Computed values

compound; symmetry; case; theory; remark; result; lab value
ordered Mg₀.₅Hg₀.₅S; No. 115; -1% uniaxial strain along [100]; TASK; -; theoretical band gap 2.35 eV; -
Co2 Gd2 Ge3 Si3; No. 5; -; r2SCAN meta-GGA; -; "DOS within ~0.4 eV of EF 0.311 states/eV per atom; electron spin polarization in an energy window around EF -0.10 %; G_Hill 65.79 GPa; Young's modulus (Voigt–Reuss–Hill average) 166.3 GPa; highest zone-center phonon frequency of the computed cell 403.2 1/cm; maximum local spin moment 7.061 μ_B"; -
Ba1 Hf2 O6 Sr1; No. 146; -; MS0; doubtful; mh* (harmonic average over directions) 3.163 m0; -
W2Nb; Cmcm; +2.4% biaxial strain in the (100) plane; HISS+SOC; -; "DOS within ~0.2 eV of EF 0.361 states/eV per atom; elastic strain energy 27.31 meV/atom; mean biaxial stress (tension positive) 11.17 GPa"; -
Cd2 Hg1 Se2 Te1; No. 8; -; PET-OMat-S (machine-learned potential); -; cell volume per atom 32.3 Å^3/atom; -
Au2 Ba1 Mg1; No. 166; -; HSE06 hybrid DFT; -; formation energy -0.65 eV per atom; -
zirconium monosulfide (ZrS); No. 129; -; rev-vdW-DF2; -; DOS within ~0.2 eV of EF 0.680 states/eV per atom; -
lithium aluminum selenide (LiAlSe₂); No. 115; -; rev-vdW-DF2; -; formation energy -0.97 eV per atom; -
zincblende gallium nitride; No. 216; -2% biaxial strain in the (110) plane; DFT (PBEsol); -; cell volume per atom 11.1 Å^3/atom; unstrained GaN (P63mc): volume 11.52 Å³/atom (diffraction)
Ta5 V1; No. 65; +0.75% biaxial strain in the (010) plane; HISS; -; "DOS within ~0.2 eV of EF 0.934 states/eV per atom; elastic strain energy 2.238 meV/atom; mean biaxial stress (tension positive) 2.328 GPa"; -
Ba2Ag5BiSe5S; Cm; -; SevenNet-0 (machine-learned potential); -; formation energy -0.74 eV per atom; -
S1 Se1 Si1; No. 46; -; r²SCAN+D3(BJ); -; cell volume per atom 26.4 Å^3/atom; -
Mg2Pb2SnS5; R3m; +1.2% uniaxial strain along [0001]; MACE-MPA-0 (machine-learned potential); without LO-TO splitting; highest Γ-point phonon frequency 291 1/cm; -
Al1 Ba1 In1 O4; No. 173; -; HISS+SOC; doubtful: it includes the strain energy of another functional's geometry; mixing energy relative to BaAl₂O₄ and BaIn₂O₄ in the P6322 structure -4.808 meV/atom; -
Mg5S4Se; I4/mmm; -; DFT (PBEsol); -; mh* (harmonic average over directions) 0.462 m0; -
CsBaN3O6; R3; -; HSE06 hybrid DFT; doubtful; mh* (harmonic average over directions) 3.106 m0; -
Ga5 N1 P4; No. 82; -; DFT (PBEsol); -; cell volume per atom 18.0 Å^3/atom; -
Rh1 Sc1 Ti1; No. 129; on the lattice of ScTiCu; r2SCAN meta-GGA; -; "mean nearest-neighbour (NN) spacing 2.695 Å; average nearest-neighbor distance at the 13-coordinate Rh site 2.867 Å"; -
HfZrMoCu; P4mm; -; DFT (PBEsol); -; cell volume per atom 17.3 Å^3/atom; -
Al1 Ga3 O8 Zn2; No. 166; +1.5% biaxial strain in the (0001) plane; DFT (PBEsol); -; static εr 11.3; -
Nb5 Ta1; No. 12; -; r2SCAN meta-GGA; -; lowest Γ-point phonon frequency excluding acoustic modes (imaginary reported as negative) 103.9 1/cm; -
Ba2 K1 O5 Sb1; No. 71; -; DFT (PBEsol); -; "G_Hill 28.29 GPa; Young's modulus (Voigt–Reuss–Hill average) 76.11 GPa; Voigt-Reuss-Hill Poisson ratio ν_VRH 0.345; polycrystalline longitudinal sound velocity 4.667 km s⁻¹; isotropic aggregate VS 2.271 km s⁻¹"; -
Al2 Ir2 La1; No. 139; -; r²SCAN+SOC; -; formation energy -0.89 eV per atom; -
Ga1 S1 Se1 Tl1; No. 186; +3.6% biaxial strain in the (0001) plane; r²SCAN+D3(BJ); without LO-TO splitting; highest Γ-point phonon frequency 263 1/cm; -